Formula & Symmetry & System & Method & Remark & Calculated band gap [eV] & experiment \\
\hline
ordered Sn$_{0.2}$Ge$_{0.1}$Si$_{0.7}$ & R3m & -1.5% biaxial strain in the (0001) plane & rev-vdW-DF2 & - & 0.00 & - \\
AlH$_{3}$ & R-3c & - & GW (G₀W₀@PBE) & - & 4.57 & optical gap = 3.72 eV (powder, UV-vis diffuse reflectance absorption edge) \\
hexagonal La$_{2}$O$_{2}$S & - & +1.2% uniaxial strain along [0001] & HSE06@PBE & - & 4.39 & - \\
gamma-WO$_{3}$ & - & +1.2% shear strain between [010] and [100] & AM05 & doubtful: the cells may differ in a second way, such as a distortion that only some of them made, so their differences needn't come from the stated change & 1.29 & unstrained WO3 (P21/c): band gap = 2.7 eV \\
ordered Mg$_{0.5}$Zn$_{0.5}$Se & R3m & - & HSE06@PBE & - & 2.47 & - \\
InGaN2 & P63mc & - & HSE06@PBE & - & 1.27 & In0.5Ga0.5N (alloy, wurtzite, P63mc): band gap = 1.75 eV (film, 295 K, optical absorption) \\
Al4P2AsSb & Pmm2 & - & PBE+D3 & - & 0.58 & - \\
HfSiO$_{4}$ & Cmmm & - & r2SCAN & - & 2.46 & HfSiO4 (amorphous): band gap = 6.0 eV \\